First-principles data

According to PET-OMat-S (machine-learned potential), the (11$\bar{2}$0) face of NaBiSSe [R3m, #160] (8.2 Å film) has a surface energy of 0.32 J/m².

At the RPBE level, Fe$_2$CoCu [Pmmm, #47] (remark: doubtful: it includes the strain energy of another functional's geometry) shows a formation energy of 0.19 eV per atom.

At the BLYP level, MnFe [P4/mmm, #123] (remark: doubtful: it includes the strain energy of another functional's geometry) shows a formation energy of 0.14 eV per atom.

According to PBEsol, a (111) surface slab of Cu (about 10 Å thick, with Ag for the outermost Cu) has a mean distance to the nearest neighbour of 2.517 Å, a height between the outermost atoms of 8.808 Å and a distance from a replaced site to the nearest atom of the rest of the film of 2.768 Å.

According to PBE, a silicon atom occupying a germanium lattice site (next to 3 Ir and 6 Pd) in IrPdGe [P31m, #157] (1 in 9) has a density of states within about 0.4 eV of the Fermi level of 0.673 states/eV per atom.

At the HSE06@PBE level, SnGe$_4$Se$_2$Te$_3$ [Cm, #8] shows a calculated smallest direct gap of 0.298 eV.

According to optB88-vdW, SbGaSe$_2$Te [R3m, #160] has a calculated band gap of 0.00 eV.

At the LAK level, neutral antisite iron on the tantalum sublattice in TaFe$_2$ [Fd$\bar{3}$m, #227] (24-atom cell) (remark: doubtful) shows a net spin moment of the cell of 36.63 μB.

At the HSE06 level, TiO2 [P6422] shows a calculated widest gap near the Fermi level of 5.004 eV and a calculated gap between filled and empty levels of 5.004 eV. Experimentally, TiO2 (TiO2(B)) has a band gap of 3.0 eV (n-type).

According to r2SCAN, a neutral palladium vacancy (next to 2 Ge, 4 Pt and 4 Si) in Pd$_2$Pt$_2$GeSi$_3$ [Pm, #6] (32-atom cell, from the pure elements) (remark: doubtful: it includes the strain energy of another functional's geometry) has a formation energy of 1.65 eV.

At the PBE level, Pd$_4$Te$_3$SeS$_4$ [P1, #1] (remark: doubtful: it includes the strain energy of another functional's geometry) shows a formation energy of -0.19 eV per atom.

At the r2SCAN level, the (1 1 0) face of FeB [I4$_1$/amd, #141] (6.2 Å film) (remark: doubtful) shows a work function of 5.19 eV. As measured, FeB (Pnma) has a work function of 3.6 eV.

According to PET-MAD-S 1.6 (machine-learned potential), the (1 0 0) face of Ga$_5$AsSb$_4$ [I$\bar{4}$m2, #119] (6.5 Å film) has a surface energy of 0.60 J/m².

According to SevenNet-0 (machine-learned potential), the (1 1 0) face of B2 CoAl [Pm$\bar{3}$m, #221] (8.0 Å film) has a surface energy of 2.03 J/m².

According to r2SCAN, the (11$\bar{2}$0) face of millerite (NiS) (4.7 Å film) has a density of states within about 0.2 eV of the Fermi level of 0.653 states/eV per atom.

According to PBEsol, the (0 0 1) face of GdScO$_3$ [Pnma, #62] (5.4 Å film) has an electron affinity of 2.91 eV.

According to HSE06@PBE, GeSi9 [R3m] has a calculated widest gap near the Fermi level of 1.116 eV and a calculated gap between filled and empty levels of 1.116 eV.

At the PBE level, the (0001) surface of Mg3Au [P63/mmc] (8.6 Å film) shows a mean distance to the nearest neighbour of 2.785 Å, a distance between the film's outermost nuclei of 6.964 Å and a shortest distance between two atoms of 2.717 Å.

According to r2SCAN, the (11$\bar{2}$0) face of hexagonal MoSi$_2$ (3.8 Å film) has a work function of 4.49 eV. Experimentally, MoSi2 (I4/mmm) has a work function of 4.73 eV.

At the r2SCAN level, inverse spinel MgGa$_2$O$_4$ [Imma, #74] shows a lattice constant a of 5.814 Å, a lattice constant b of 5.898 Å and a lattice constant c of 8.241 Å.

According to vdW-DF-cx, a 2D slab of SnPtS$_2$Se$_2$ [Pm, #6] (3 layers) has a calculated smallest direct gap of 0.837 eV.

According to PBE, LaPt$_5$ [P6/mmm, #191] has a lattice constant a of 5.447 Å and a lattice constant c of 4.435 Å. In experiments on it, a = 5.393, c = 4.388 Å.

According to RPBE, the (0 0 1) face of MnP-type NiSi (14.1 Å film) (remark: doubtful: it includes the strain energy of another functional's geometry) has a surface energy of 1.75 J/m².

According to HSE06@PBE, the (0 0 1) face of GeSiO$_4$ [P2$_1$/c, #14] (9.4 Å film) has an electron affinity of 4.05 eV.

At the PBE level, Cs$_2$FI [P4/mbm, #127] shows a bulk modulus of 10 GPa.

At the HSE06+D3(BJ) level, As substituting for Ge (site 3 of 3) in a sheet of GeP (1 in 18) shows a calculated widest gap near the Fermi level of 1.523 eV, a calculated gap between filled and empty levels of 0.572 eV, a net spin moment of the cell of 1 μB and a largest spin moment on one atom of 0.092 μB.

According to PET-OMAD-S (machine-learned potential), Si$_5$C$_3$ [P$\bar{4}$3m, #215] has a Vickers hardness (empirical estimate) of 16.12 GPa, a longitudinal speed of sound in a polycrystal of 10.15 km/s, a transverse speed of sound in a polycrystal of 6.039 km/s and an elastic Debye temperature of 857.5 K.

According to PBE+rVV10L, ZrGeO4 [I41/a] has a calculated smallest direct gap of 4.011 eV.

At the revPBE level, SrCaAu4O8 [I-4] shows a volume of 14.4 Å³ per atom.

According to PBEsol, CaZrCo$_4$Si$_4$ [C2/m, #12] has a volume of 13.7 Å³ per atom.

At the SevenNet-l3i5 (machine-learned potential) level, Hf3Zr2C5 [R-3m] shows a shear modulus (Hill average) of 162.2 GPa, a Young's modulus (Hill average) of 394.4 GPa, an elastic constant C11 of 442.9 GPa, an elastic constant C12 of 121.0 GPa, an elastic constant C13 of 131.9 GPa and an elastic constant C33 of 427.8 GPa.

At the PBE level, a neutral Al-on-C antisite (6-fold site) in Al8C3N4 [R-3m] (45-atom cell, from the pure elements) (remark: doubtful: it includes the strain energy of another functional's geometry) shows a formation energy of 5.67 eV.